Simulation summary

Within PET-OMat-S (machine-learned potential), δ′-NbN (P63/mmc) is found to have an elastic tensor component C44 of 178.0 GPa, a Poisson's ratio (Hill) of 0.270, a longitudinal sound velocity vl (polycrystalline) of 8.300 km/s, an aggregate shear-wave velocity VS of 4.660 km/s and a Debye temperature (elastic) of 695.7 K. When NbN (hexagonal epsilon-NbN, P63/mmc) is measured, the Poisson's ratio is 0.272 (ceramic, 300 K, ultrasonic interferometry), the longitudinal speed of sound is 8.77 km/s (ceramic, 300 K, ultrasonic interferometry), the transverse speed of sound is 4.91 km/s (ceramic, 300 K, ultrasonic interferometry) and the Debye temperature is 738 K (ceramic, 300 K, from elastic constants, ultrasonic interferometry).